Simulation summary

Cs2 Se8 Sn3 Zn1 [P212121]
functional: HSE06+D3
cell volume per atom: 31 A^3/atom
lab value: volume = 32.44 Å³/atom (293 K, diffraction)

BaV2O5(SeO3) [Pnma]
functional: LAK
theoretical direct gap E_g^dir: 2.23 eV
lab value: band gap = 2.13 eV (powder, UV-vis diffuse reflectance)

magnesium monoxide
functional: HSE06
cell volume per atom: 9 A^3/atom
lab value: volume = 9.34 Å³/atom (296 K, diffraction)

β-dipotassium sulfate
functional: r2SCAN+rVV10
cell volume per atom: 15 A^3/atom
lab value: volume = 15.17 Å³/atom (15 K, diffraction)

MoPt [Pmma]
functional: optB88-vdW
lattice constant a: 4.506 Å
cell length b: 2.755 Å
lattice constant c: 4.976 Å
lab value: a = 4.475, b = 2.729, c = 4.914 Å (on the paper's own axes)

rock-salt PbTe [Fm-3m]
functional: BLYP
remark: of the electrons alone, at long wavelengths
index of refraction: 4.88
double refraction: 0.000
lab value: refractive index = 5.7 (infrared)

Ca2AlNbO6 [P21/c]
functional: HSE06+D3
remark: of the electrons alone, at long wavelengths
index of refraction: 2.00
double refraction: 0.0134

chalcopyrite CuGaTe2 [I-42d]
functional: BEEF-vdW
lattice constant a: 6.158 Å
lattice constant c: 12.284 Å
lab value: a = 6 Å (chalcopyrite, 300 K)

cerium tritelluride [Cmcm]
functional: revPBE
remark: it relaxed far from the starting structure
cell volume per atom: 40 A^3/atom
lab value: CeTe3 (Ama2): volume = 31.13 Å³/atom (diffraction)

chalcopyrite zinc tin diphosphide
functional: PBE
lattice constant a: 5.702 Å
lattice constant c: 11.433 Å
lab value: a = 5.65, c = 11.3 Å

CsCl-type titanium nickelide
functional: PET-OMat (a learned potential that was trained on PBE), at its own relaxed structure and not DFT's
cell volume per atom: 14 A^3/atom
lab value: TiNi (P21/m): volume = 13.69 Å³/atom (diffraction)

Mn1 Pd1 [Pm-3m]
functional: vdW-DF3-opt2
cell volume per atom: 14 A^3/atom
lab value: volume = 15.63 Å³/atom (diffraction)

millerite (nickel sulphide)
functional: r2SCANh
cell volume per atom: 15 A^3/atom
lab value: volume = 14.02 Å³/atom (diffraction)

pyrochlore KOs2O6
functional: RPBE
cell volume per atom: 15 A^3/atom
lab value: volume = 14.25 Å³/atom (diffraction)

CsCl-type NiGa
functional: rev-vdW-DF2
cell volume per atom: 12 A^3/atom
lab value: volume = 12.02 Å³/atom (diffraction)

rock-salt barium monosulfide [Fm-3m]
functional: PBE+D3
remark: of the electrons alone, at long wavelengths
index of refraction: 2.20
double refraction: 0.000
lab value: refractive index = 2.155 (at 589 nm, 298 K)